Calculated properties

With r2SCAN meta-GGA, we obtain for Nb2Ti5O14 [P4_2/mnm] (remark: the magnetic order is undecided) a magnetic moment per atom of 0.10 μB per atom.

With HSE06 hybrid DFT, we obtain for VBiSr2O6 [Cmc2_1] a magnetic moment per atom of 0.00 μB per atom.

Calculations on TaNpO4 [P2/c] with r2SCAN meta-GGA yield a magnetic moment per atom of 0.00 μB per atom.

Calculations on Na3U4O12 [Im-3] with r2SCAN meta-GGA (remark: the magnetic order is undecided) yield a magnetic moment per atom of 0.00 μB per atom.

Measurements on SnTiCo2 (Fm-3m) find a net moment of 0.492 μB/atom (at 5 K, by SQUID magnetometry, on a polycrystal). With r2SCAN meta-GGA, we obtain for Heusler SnTiCo2 a magnetic moment per atom of 0.50 μB per atom.

With r2SCAN0, we obtain for Ga7Ru(BF4)8 [P1] (remark: the magnetic order is undecided) a magnetic moment per atom of 0.06 μB per atom.

Calculations on Ni5Mn2Si [Pbam] with r2SCAN meta-GGA yield a magnetic moment per atom of 1.26 μB per atom.

With r2SCAN+rVV10, we obtain for Ag2SbTe3 [Immm] a magnetic moment per atom of 0.00 μB per atom.

With r2SCAN meta-GGA, we obtain for SnPdPrH2 [P6_3/mmc] (remark: 4f moments left out) a magnetic moment per atom of 0.00 μB per atom.

With r2SCAN meta-GGA, we obtain for RhCaGe [P4/nmm] a magnetic moment per atom of 0.00 μB per atom.

With HSE06+D3, we obtain for PbCaSr [Pnma] a magnetic moment per atom of 0.00 μB per atom.

With r2SCAN meta-GGA, we obtain for Pt5CoFe2 [P4/mmm] a magnetic moment per atom of 1.33 μB per atom.

With r2SCANh, we obtain for Zn24Hg7GeS32 [Cm] a magnetic moment per atom of 0.00 μB per atom.

Calculations on Zr5O2 [C2/c] with r2SCAN meta-GGA yield a magnetic moment per atom of 0.00 μB per atom.

Calculations on calcium polonide [Fm-3m] with r2SCAN+rVV10 yield a magnetic moment per atom of 0.00 μB per atom.

Calculations on Ca5Sb2Te2 [C2/m] with r2SCAN meta-GGA yield a magnetic moment per atom of 0.00 μB per atom.

With HSE06+D3, we obtain for BiBaS2F [P4/nmm] a magnetic moment per atom of 0.00 μB per atom.

Calculations on AuAgSr2O4 [C2/m] with HSE06 hybrid DFT yield a magnetic moment per atom of 0.00 μB per atom.

With r2SCAN meta-GGA, we obtain for Sn7Ni2Ce3 [Cmmm] (remark: the magnetic order is undecided) a magnetic moment per atom of 0.07 μB per atom.

With r2SCAN meta-GGA, we obtain for Pd3BeP16F48 [F-43m] (remark: the magnetic order is undecided) a magnetic moment per atom of 0.03 μB per atom.

Calculations on NiZr2Ge2 [C2/m] with r2SCAN meta-GGA yield a magnetic moment per atom of 0.00 μB per atom.

Calculations on CaAgP [P63/mmc] with r2SCAN meta-GGA yield a magnetic moment per atom of 0.00 μB per atom.

With HSEsol, we obtain for Al31Ge16SbTe16 [P2] a magnetic moment per atom of 0.00 μB per atom.

Calculations on GaMgLa [P-62m] with HSEsol yield a magnetic moment per atom of 0.00 μB per atom.

Calculations on Mg17Ra2 [R-3m] with r2SCAN meta-GGA yield a magnetic moment per atom of 0.00 μB per atom.

With r2SCAN meta-GGA, we obtain for Bi2Zr [Pnnm] a magnetic moment per atom of 0.00 μB per atom.

Calculations on Mo16PtMg7O32 [P1] with r2SCAN+U yield a magnetic moment per atom of 0.00 μB per atom.

Calculations on ZrMoO4 [I41/amd] with HSEsol yield a magnetic moment per atom of 0.00 μB per atom.

With HSE06 hybrid DFT, we obtain for MgCu24Ba7O32 [Fmm2] (remark: the magnetic order is undecided) a magnetic moment per atom of 0.00 μB per atom.

With r2SCAN meta-GGA, we obtain for Ir3Ti2Mg [P-3m1] (remark: the magnetic order is undecided) a magnetic moment per atom of 0.12 μB per atom.

With r2SCAN meta-GGA, we obtain for Sc3SiS2 [Immm] a magnetic moment per atom of 0.00 μB per atom.

With r2SCAN meta-GGA, we obtain for bixbyite-type Zr2ON2 [Ibca] a magnetic moment per atom of 0.00 μB per atom.